Computed values

compound & symmetry & method & remark & volume [Å³ per atom] & experiment \\
\hline
rhombohedral Al2GaIn2As5 & R3m & PBEsol & - & 24.9 & - \\
trigonal Cd2SrPSb & P3m1 & PBEsol & - & 26.4 & - \\
B1 calcium monosulfide & - & AM05 & - & 22.6 & volume 23.03 Å³/atom (diffraction) \\
monoclinic Ni2Fe5 & C2/m & MACE-MPA-0 (machine-learned potential) & - & 11.6 & - \\
trigonal AlGa2In3As3N3 & P3m1 & PBEsol & - & 18.8 & - \\
YLuO3 & R3c & PBE & - & 14.1 & - \\
orthorhombic AgSi4 & Fmmm & MACE-MPA-0 (machine-learned potential) & doubtful: it relaxed to a cell whose proportions differ from the given one's by over 8% & 18.0 & - \\
orthorhombic W5Ta3 & Pmmm & r²SCAN & - & 16.6 & - \\
monoclinic Sn4S5Se3 & Cm & SevenNet-l3i5 (machine-learned potential) & - & 26.0 & - \\
trigonal Bi2SrO6 & P-31m & r2SCAN+rVV10 & - & 15.8 & volume 15.77 Å³/atom (diffraction) \\
CrSe & P63/mmc & PBEsol & not the ground state & 16.9 & volume 17.69 Å³/atom (diffraction) \\
monoclinic In4Se3S & Pm & PET-MAD-S 1.6+D3(BJ) (machine-learned potential) & - & 25.9 & - \\
rhombohedral TaSiC2 & R3m & PBEsol & - & 12.1 & - \\
monoclinic CdZnMgO3 & Cm & r²SCAN & - & 13.2 & - \\
triclinic Li2AsPSe4 & P1 & PW91 & - & 22.2 & - \\
cubic CdZn3Te4 & P-43m & bond-order (force field) & - & 29.0 & - \\
monoclinic Ga3In2P5 & Cm & PBE & - & 22.9 & - \\
monoclinic BiSbSeTe2 & P21/m & SevenNet-0+D3(BJ) (machine-learned potential) & - & 30.7 & - \\
CsCl-type MnNi & - & SevenNet-l3i5 (machine-learned potential) & - & 12.4 & volume 13.23 Å³/atom (diffraction) \\
tetragonal CuAgCo2 & P4mm & MACE-MPA-0 (machine-learned potential) & - & 13.1 & - \\
orthorhombic NiSb2 (nickel diantimonide) & Pnnm & PBEsol & - & 20.6 & volume 19.00 Å³/atom (diffraction) \\
orthorhombic MoTaZr & Cmmm & SevenNet-l3i5 (machine-learned potential) & - & 18.8 & - \\
hexagonal CoMn & P-6m2 & PBEsol & - & 10.0 & - \\
trigonal AlInPAs & P3m1 & GFN1-xTB (tight binding) & - & 23.6 & - \\
tetragonal Zn6S5Se & P-4m2 & Stillinger-Weber (force field) & - & 20.3 & - \\
trigonal Zn2MgO3 & P31m & PBEsol & - & 11.9 & - \\
monoclinic Ti3HfS2O6 & C2/m & PBE & - & 13.0 & - \\
BiSb3SeTe5 & Cm & PBE & - & 34.0 & - \\
CaBe2As2 & P-3m1 & PBEsol & - & 17.4 & - \\
orthorhombic Sn3PbO4 & Pmm2 & revPBE+D3(BJ) & - & 18.3 & - \\
hexagonal FeScLa2O6 & P-6m2 & PBE & not the ground state & 14.8 & - \\
orthorhombic SnSiO4 & Pmmm & rigid-ion Morse (force field) & - & 10.2 & - \\